Calculated properties

Formula  Space group  System  lab value  Functional  Remark  Result
MgAgCl<sub>3</sub>  R-3, no. 148  neutral vacancy on the Cl sublattice, supercell size: 40 atoms  -  GW (G₀W₀@r2SCAN)  doubtful  theoretical largest eigenvalue gap in the neighborhood of the Fermi level 1.977 eV
Ba<sub>2</sub>RuN<sub>2</sub>  I4/mmm, no. 139  neutral vacancy on the Ru sublattice, supercell size: 25 atoms  -  SCAN+rVV10  -  theoretical largest eigenvalue gap in the neighborhood of the Fermi level 0.424 eV; theoretical electronic gap between occupied and empty levels 0.000 eV
Mg<sub>2</sub>RuH<sub>6</sub>  Fm-3m, no. 225  neutral vacancy on the H sublattice, supercell size: 72 atoms  -  PBEsol  -  theoretical largest eigenvalue gap in the neighborhood of the Fermi level 0.989 eV; theoretical electronic gap between occupied and empty levels 0.289 eV
ordered Sc<sub>1.5</sub>Al<sub>1.5</sub>NO<sub>3</sub>  C2/m, no. 12  Mn substituting for Sc (4-fold site), substitution level 1/6  -  HSE06  -  theoretical largest eigenvalue gap in the neighborhood of the Fermi level 2.037 eV; theoretical electronic gap between occupied and empty levels 1.964 eV; M<sub>tot</sub> per cell 4 μB; maximum atom-resolved spin moment 3.914 μB
HfSn<sub>3</sub>S<sub>5</sub>Se<sub>3</sub>  Cm, no. 8  Br substituting for Se (site 2 of 3), substitution level 1/6  -  LDA  -  theoretical largest eigenvalue gap in the neighborhood of the Fermi level 0.224 eV; theoretical electronic gap between occupied and empty levels 0.000 eV
Y2Sc3InN6  Pm  neutral Sc vacancy (site 1 of 3), 24-atom cell  -  HSE06  doubtful: the k-mesh, or the interpolation on it, may be too coarse  theoretical largest eigenvalue gap in the neighborhood of the Fermi level 1.043 eV; M<sub>tot</sub> per cell 3 μB; maximum atom-resolved spin moment 0.694 μB
Pb3Sn2S4Se  C2  Ge substituting for Pb (site 3 of 3), 1 in 15  -  HSE06  doubtful: the cells may differ in a second way, such as a distortion that only some of them made, so their differences needn't come from the stated change  theoretical largest eigenvalue gap in the neighborhood of the Fermi level 0.700 eV
Cd<sub>6</sub>SSe<sub>5</sub>  P31m, no. 157  neutral interstitial O atom, supercell size: 36 atoms  -  HSE06  -  theoretical largest eigenvalue gap in the neighborhood of the Fermi level 1.594 eV; theoretical electronic gap between occupied and empty levels 1.594 eV
LaSc<sub>3</sub>O<sub>6</sub>  R3, no. 146  Lu substituting for La, substitution level 1/4  -  optB88-vdW  -  theoretical largest eigenvalue gap in the neighborhood of the Fermi level 4.278 eV; theoretical electronic gap between occupied and empty levels 4.278 eV
PbSn<sub>2</sub>S<sub>2</sub>Se  P2<sub>1</sub>, no. 4  neutral Se-on-S antisite defect, supercell size: 24 atoms  -  GW (G₀W₀@HSE06)  doubtful  theoretical largest eigenvalue gap in the neighborhood of the Fermi level 0.275 eV; theoretical electronic gap between occupied and empty levels 0.275 eV
hexagonal gadolinium indate  -  Cd substituting for In, substitution level 1/6  -  PBEsol  -  theoretical largest eigenvalue gap in the neighborhood of the Fermi level 1.676 eV; theoretical electronic gap between occupied and empty levels 0.000 eV
In<sub>2</sub>Ga<sub>3</sub>AlN<sub>6</sub>  R3, no. 146  -  -  HSE06  -  theoretical largest eigenvalue gap in the neighborhood of the Fermi level 2.448 eV; theoretical electronic gap between occupied and empty levels 2.448 eV
Mg2Zn3S3Te2  R3m  -  -  HSE06  -  theoretical largest eigenvalue gap in the neighborhood of the Fermi level 1.559 eV; theoretical electronic gap between occupied and empty levels 1.559 eV
B3 beryllium monosulfide  -  Sb substituting for Be, substitution level 1/16  undoped BeS (F-43m): band gap 5.5 eV  DSH  -  theoretical largest eigenvalue gap in the neighborhood of the Fermi level 1.925 eV; theoretical electronic gap between occupied and empty levels 0.000 eV
beta-YPS  -  Re substituting for Si, substitution level 1/6  -  HSE06  -  theoretical largest eigenvalue gap in the neighborhood of the Fermi level 2.915 eV; theoretical electronic gap between occupied and empty levels 2.163 eV; M<sub>tot</sub> per cell 1 μB; maximum atom-resolved spin moment 0.517 μB
MgCd<sub>2</sub>Te<sub>3</sub>  P3m1, no. 156  Bi substituting for Te (site 3 of 6), substitution level 1/18  -  r2SCAN+D3(BJ)-ATM  doubtful: the moment doesn't fit the electron count, so bands are partly filled on this k-mesh  theoretical largest eigenvalue gap in the neighborhood of the Fermi level 0.968 eV; theoretical electronic gap between occupied and empty levels 0.000 eV
ordered Hg<sub>0.5</sub>Zn<sub>0.5</sub>Te  P1, no. 1  neutral vacancy on the Te sublattice (site 1 of 6), supercell size: 24 atoms  -  mTASK  -  theoretical largest eigenvalue gap in the neighborhood of the Fermi level 1.401 eV; theoretical electronic gap between occupied and empty levels 1.401 eV
ordered Mg<sub>0.5</sub>Zn<sub>0.5</sub>Ga<sub>2</sub>O<sub>4</sub>  C2/m, no. 12  -  Mg0.5Zn0.5Ga2O4 (alloy, spinel, Fd-3m): optical gap 4.75 eV (single crystal, optical absorption)  HISS  -  theoretical largest eigenvalue gap in the neighborhood of the Fermi level 4.740 eV; theoretical electronic gap between occupied and empty levels 4.740 eV
stannite Cu2ZnGeS4  I-42m  O substituting for S, 1 in 16  undoped Cu2ZnGeS4 (stannite, I-42m): band gap 2.25 eV (300 K, direct)  r2SCAN  -  theoretical largest eigenvalue gap in the neighborhood of the Fermi level 0.552 eV; theoretical electronic gap between occupied and empty levels 0.552 eV
MgCd<sub>2</sub>SSe<sub>2</sub>  Immm, no. 71  -  -  TASK  -  theoretical largest eigenvalue gap in the neighborhood of the Fermi level 1.405 eV; theoretical electronic gap between occupied and empty levels 1.405 eV
magnesium fluorotitanate  R-3, no. 148  -  -  HSE06  -  theoretical largest eigenvalue gap in the neighborhood of the Fermi level 6.868 eV; theoretical electronic gap between occupied and empty levels 6.868 eV
zinc molybdenum oxide  P2/c, no. 13  Ga substituting for Zn, substitution level 1/4  ZnMoO4 (P2/c): optical gap 3.17 eV (at an unstated temperature, by optical absorption, on a powder of microcrystals)  r2SCAN  -  theoretical largest eigenvalue gap in the neighborhood of the Fermi level 2.525 eV; theoretical electronic gap between occupied and empty levels 0.000 eV
beta-silver gallate  -  -  band gap 2.1 eV (β)  HSE06  -  theoretical largest eigenvalue gap in the neighborhood of the Fermi level 1.863 eV; theoretical electronic gap between occupied and empty levels 1.863 eV
ordered Pb<sub>4</sub>SnS<sub>2.5</sub>Se<sub>2.5</sub>  P-1, no. 2  -  -  HSE06  -  theoretical largest eigenvalue gap in the neighborhood of the Fermi level 0.397 eV; theoretical electronic gap between occupied and empty levels 0.397 eV
ordered Mg<sub>0.2</sub>Hg<sub>0.8</sub>Se<sub>0.2</sub>Te<sub>0.8</sub>  Imm2, no. 44  neutral vacancy on the Te sublattice (site 3 of 4), supercell size: 30 atoms  -  OFR2  -  theoretical largest eigenvalue gap in the neighborhood of the Fermi level 0.530 eV; theoretical electronic gap between occupied and empty levels 0.530 eV
LiF<sub>2</sub>H  R-3m, no. 166  -  -  HSE06  -  theoretical largest eigenvalue gap in the neighborhood of the Fermi level 10.72 eV; theoretical electronic gap between occupied and empty levels 10.72 eV
Na<sub>2</sub>SrO<sub>2</sub>  P-3m1, no. 164  neutral vacancy on the Sr sublattice, supercell size: 45 atoms  -  HSE06  -  theoretical largest eigenvalue gap in the neighborhood of the Fermi level 3.596 eV; theoretical electronic gap between occupied and empty levels 0.146 eV; M<sub>tot</sub> per cell 2 μB; maximum atom-resolved spin moment 0.323 μB
Ba<sub>2</sub>Zn<sub>2</sub>PAsO  Cm, no. 8  Cu substituting for Zn (site 2 of 2), substitution level 1/8  -  LDA  -  theoretical largest eigenvalue gap in the neighborhood of the Fermi level 0.578 eV; theoretical electronic gap between occupied and empty levels 0.000 eV
In<sub>6</sub>GaP<sub>3</sub>As<sub>4</sub>  R3m, no. 160  -  -  HSE06  -  theoretical largest eigenvalue gap in the neighborhood of the Fermi level 0.672 eV; theoretical electronic gap between occupied and empty levels 0.672 eV
RbSe  P31m, no. 157  -  -  WC  -  theoretical largest eigenvalue gap in the neighborhood of the Fermi level 0.855 eV; theoretical electronic gap between occupied and empty levels 0.855 eV
ordered W<sub>0.5</sub>Mo<sub>0.5</sub>SSe  P3m1, no. 156  -  W0.5Mo0.5SSe (alloy, P63/mmc): optical gap 1.74 eV (nanostructure, UV-Vis absorbance)  DD-r2SCANH  -  theoretical largest eigenvalue gap in the neighborhood of the Fermi level 1.288 eV; theoretical electronic gap between occupied and empty levels 1.288 eV
Ca<sub>5</sub>As<sub>4</sub>P<sub>4</sub>  C2/m, no. 12  Sn substituting for As, substitution level 1/8  -  r2SCAN50  doubtful  theoretical largest eigenvalue gap in the neighborhood of the Fermi level 2.476 eV; theoretical electronic gap between occupied and empty levels 2.476 eV; M<sub>tot</sub> per cell 1 μB